Simulation summary

Gold on the zinc site in CaPtZnAl2 (I4mm) (on 1 of 9 sublattice sites) was studied in r2SCAN, where its substitution energy equals -0.9 eV.
Within HSE06, BaMgZnGa2 (I-4m2) is found to have a density of states within about 0.4 eV of the Fermi level of 0.377 states/eV per atom.
A neutral missing germanium atom (next to 5 Ge and 5 Mo) in Mo2SiGe3 (Cm) (36-atom supercell, elemental reference states) was studied in r2SCAN, where its formation energy equals 1.8 eV.
TaCo2In (Fm-3m) was studied in PBEsol+DMFT, where its largest lasting moment of a d shell in the paramagnet equals 0.567 μB and its largest instantaneous moment of a d shell equals 1.484 μB.
Within HSE12, the (11-20) surface of InAl2P2Sb (P3m1) (6.1 Å film) is found to have a calculated smallest direct gap of 0.915 eV.
The (101) surface plane of Ca4AlSn3 (I4/mcm) (10.6 Å thick layer) was studied in PET-OMat-S (machine-learned potential), where its surface energy equals 0.7 J/m².
Within r2SCAN+rVV10, nickel on the palladium site (12-fold site) in YPd5Al (P4/mmm) (on 1 of 20 sublattice sites) is found to have a density of states within about 0.4 eV of the Fermi level of 0.478 states/eV per atom.
Within optB88-vdW, Ti4Nb4Mo4CoCu3 (P-43m) (remark: doubtful: the smearing may have much effect on the result) is found to have a net magnetic moment of 0.0 μB per atom.
Ti4GeC2Bi (P-6m2) was studied in r2SCAN, where its volume equals 15 Å³ per atom.
Within SevenNet-l3i5 (machine-learned potential), TiNi2Sn (Fm-3m) is found to have a volume of 14 Å³ per atom. Experiment gives TiNi2Sn (Fm-3m) a volume of 14.11 Å³/atom (diffraction).
The (010) surface plane of Mg2Cd2STe3 (Cm) (4.4 Å thick layer) was studied in r2SCAN, where its electron affinity equals 3.1 eV.
Cadmium on the bismuth site in a sheet of Bi2Sb2S3Te3 (on 1 of 4 sublattice sites) was studied in r2SCAN (remark: doubtful), where its net spin moment of the cell equals 1 μB.
Zn substituting for In in KInO2 (R-3m) (1 in 7) was studied in PBEsol+D3 (remark: doubtful: it includes the strain energy of another functional's geometry), where its substitution energy equals 2.5 eV.
Pt3Ag4 (R3) was studied in r2SCAN+SOC, where its density of states within about 0.4 eV of the Fermi level equals 0.579 states/eV per atom.
Nb2Ru2CN (Imma) was studied in PET-OMat-S (machine-learned potential), where its transverse speed of sound in a polycrystal equals 3.760 km/s and its elastic Debye temperature equals 540.4 K.
The (11-20) surface plane of InAlAsSb (P3m1) (10.8 Å thick layer) was studied in HISS+SOC, where its calculated band gap equals 1.5 eV.
Neutral titanium on the palladium site (site 3 of 3) in Ti2Pd3Te8Se2 (P3m1) (45-site supercell) was studied in r2SCAN+D3(BJ), where its density of states within about 0.4 eV of the Fermi level equals 0.527 states/eV per atom.
Within r2SCAN, the (100) surface plane of RuCo2Ni3Al6 (P2/m) (18.1 Å thick layer) (remark: doubtful) is found to have a work function of 4.8 eV.
Within MS0, Ca substituting for Mg in MgIrNiGa (F-43m) (12.5% Ca) is found to have a density of states within about 0.4 eV of the Fermi level of 0.412 states/eV per atom.
AuAgIn4 (P4/mmm) was studied in PET-MAD-S 1.6 (machine-learned potential), where its volume equals 24 Å³ per atom.
Within r2SCAN, the (110) surface plane of HfTiFeIr (F-43m) (8.8 Å thick layer) (remark: doubtful: it includes the strain energy of another functional's geometry) is found to have a surface energy of 2.2 J/m².
Within PBEsol, the (11-20) surface plane of LaCoPoO6 (P312) (5.2 Å thick layer) is found to have a net magnetic moment of 0.2 μB per atom.
Nickel on the copper site in Pt7Cu2 (P-31m) (on 1 of 6 sublattice sites) was studied in r2SCAN+rVV10, where its density of states within about 0.4 eV of the Fermi level equals 0.995 states/eV per atom, its spin polarisation near the Fermi level equals -4.77 % and its largest spin moment on one atom equals 1.269 μB.
Within PBEsol, the (110) surface plane of LaYAgZn (P4mm) (10.2 Å thick layer) is found to have a surface energy of 1.0 J/m².